Computed values

Crystal & Symmetry & Case & Theory & Remark & Result & experiment \\
\hline
Hf4InC2As & P-6m2 & neutral C-on-As antisite, 32-atom cell, from the pure elements & PET-OMAD-S (machine-learned potential) & - & defect formation enthalpy ΔH$_{f}$ 2.74 eV & - \\
hexagonal Ni$_{2}$Nb & P6$_{3}$/mmc & - & optB88-vdW & doubtful: it includes the strain energy of another functional's geometry & ΔH$_{f}$ -0.20 eV atom⁻¹ & - \\
(110) orthorhombic Zr$_{4}$N surface & Cmce & d$_{slab}$ = 11.1 Å & r2SCAN+rVV10 & - & E$_{surf}$ 2.56 J/m^2 & - \\
monoclinic WMo$_{2}$Nb$_{2}$Ta & C2/m & - & DFT-r2SCAN & - & average volume per atom 16.7 Å3/atom & - \\
Co5Ge3 & P63/mcm & - & PET-OMat-S (machine-learned potential) & - & ΔH$_{f}$ -0.08 eV atom⁻¹ & - \\
cubic Al$_{2}$La$_{6}$NO & Fm-3m & - & BEEF-vdW & - & density of electronic states g(E) within roughly 0.4 eV on either side of the Fermi level 0.644 states/eV per atom & - \\
(110) tetragonal Y$_{3}$Te$_{2}$Se surface & I4/mmm & d$_{slab}$ = 8.9 Å & DFT-r2SCAN & - & theoretical energy band gap 0.00 eV & - \\
CaLa2HfO6 & P21/c & Ag substituting for Ca, 1 in 4 & DFT-r2SCAN & - & total spin moment m$_{s}$ of the cell 1 μ_B; maximum local spin moment 0.454 μ_B & - \\
monoclinic Pb$_{3}$SnPd$_{8}$ & Pm & - & DFT-PBEsol & - & ρ 12.75 g cm⁻³; average distance from each atom to its closest neighbor 2.742 Å; unit cell dimension a 5.824 Å; b 4.145 Å; c-axis lattice parameter 8.590 Å; β (conventional cell) 90.87 deg & - \\
tetragonal IrV$_{7}$ & I4/mmm & - & r2SCAN+rVV10+SOC & - & density of electronic states g(E) within roughly 0.4 eV on either side of the Fermi level 0.961 states/eV per atom & - \\
MgCu6O8 & Fm-3m & neutral Cu vacancy, 30-atom cell & DFT-PBEsol & - & density of electronic states g(E) within roughly 0.4 eV on either side of the Fermi level 0.447 states/eV per atom & - \\
AlB2-type zirconium diboride & - & - & DFT-r2SCAN & - & average volume per atom 10.3 Å3/atom & volume = 10.18 Å³/atom (diffraction) \\